First-principles data

## hcp germanium(0001) surface [No. 194], thickness t = 10.0 Å
PBEsol results
density of states within about 0.2 eV of the Fermi level: 0.478 states/eV per atom

## Mg3PbO4 [No. 107]
PBE+D3(BJ) results
mean electron mass: 0.88 electron masses

## Zr3Ga2 [No. 127]
PBEsol results
volume: 19 Å³ per atom
experiment: volume 19.94 Å³/atom (diffraction)

## Co [Fm-3m]
PBE results
net moment: 1.7 μB per atom
experiment: saturation moment per atom 1.7 μB (fcc, approximate value)

## GeSi9 [No. 160], As at the Si position (As_Si) (site 8 of 9), dopant: As, 11.1%
mBJ results
calculated widest gap near the Fermi level: 0.550 eV
calculated gap between filled and empty levels: 0.000 eV

## SnSSe [No. 11], sheet, N = 2 layers
HSE06@PBE results
electron affinity: 5.0 eV

## HfSn2S5Se [No. 8]
vdW-DF-cx results
remark: doubtful: it includes the strain energy of another functional's geometry
energy of formation: -0.9 eV per atom

## AlGaN2 [No. 8]
PBE results
volume: 11 Å³ per atom

## Zn2GeP2Cl2 [No. 5]
HSE06@PBE results
calculated band gap: 0.9 eV

## ullmannite-type PdSbSe, neutral antisite Pd on the Se sublattice (Pd_Se), 24-atom supercell, elemental reference states
AM05 results
remark: doubtful: it includes the strain energy of another functional's geometry
defect formation energy: 1.4 eV

## HgZn5Te6(010) surface [No. 8], thickness t = 6.5 Å
PBEsol results
electron affinity: 3.7 eV

## La4Mn3Co5Ge4 [No. 160]
PET-OMat-S (machine-learned potential) results
energy of formation: -0.3 eV per atom

## PdGa2Al2Ge [No. 160], neutral antisite Ge on the Pd sublattice (Ge_Pd), 24-atom supercell, elemental reference states
PET-OMAD-S (machine-learned potential) results
defect formation energy: 2.3 eV

## O3-NaScO2, neutral missing Sc atom (V_Sc), simulation box of 28 atoms
PBE results
calculated widest gap near the Fermi level: 4.256 eV
calculated gap between filled and empty levels: 0.000 eV

## TaRe [No. 65], Sc at the Ta position (Sc_Ta), on 1 of 16 sublattice sites
LDA results
density of states within about 0.4 eV of the Fermi level: 0.522 states/eV per atom

## Mo6C5(110) surface [No. 12], thickness t = 4.4 Å
PBE results
mean distance to the nearest neighbour: 2.028 Å
distance between the film's outermost nuclei: 3.176 Å
shortest distance between two atoms: 1.971 Å

## Al3PN2(110) surface [No. 36], thickness t = 5.0 Å
PBE results
ionization potential: 5.9 eV

## LuAu2In [Fm-3m], Pd substituting for Au, 1 in 16
PBE results
substitution energy: -0.3 eV

## SiGe [No. 1], Mg at the Si position (Mg_Si) (site 3 of 4), on 1 of 16 sublattice sites
PBE results
substitution energy: 1.5 eV

## Li2TaNbO6 [No. 146], neutral missing Li atom (V_Li) (site 2 of 2), simulation box of 40 atoms
PBEsol results
net spin moment of the cell: 0.999 μB
largest spin moment on one atom: 0.110 μB

## Zr2TaC2N [I4/mmm], Ti substituting for Zr, 1 in 10
PBEsol results
density of states within about 0.4 eV of the Fermi level: 0.292 states/eV per atom

## theta-Al2Cu [I4/mcm], (100) surface, 11.9 Å film
PET-OMAD-S (machine-learned potential) results
surface energy: 1.5 J/m²

## PdAuSn2 [P-3m1], (10-10) surface, 10.8 Å film
PBE results
remark: doubtful
density of states within about 0.2 eV of the Fermi level: 0.508 states/eV per atom

## ZnS, (10-10) film, about 10 Å thick, with Se for the outermost S
HSE06@PBE results
ionization potential: 6.2 eV